Simulation summary

Compound; Symmetry; expt.; Method; Result
CdSr2As2; Cmc21; volume = 28.52 Å³/atom (150 K, diffraction); first-order quasi-harmonic phonons in HSE06 (with r2SCAN's k-mesh correction); "HSE06 volume at 300 K including vibrational effects 29.48 Å³/atom; fraction of the positive expansion contribution compensated by NTE modes (mode Grüneisen parameter γi < 0) at 300 K, calculated with HSE06 3 %"
ordered MgSe0.5S0.5; R-3m; -; AFQMC on cohesion (against r2SCAN+rVV10); cohesive energy correction ΔE_coh from AFQMC -0.11 eV/atom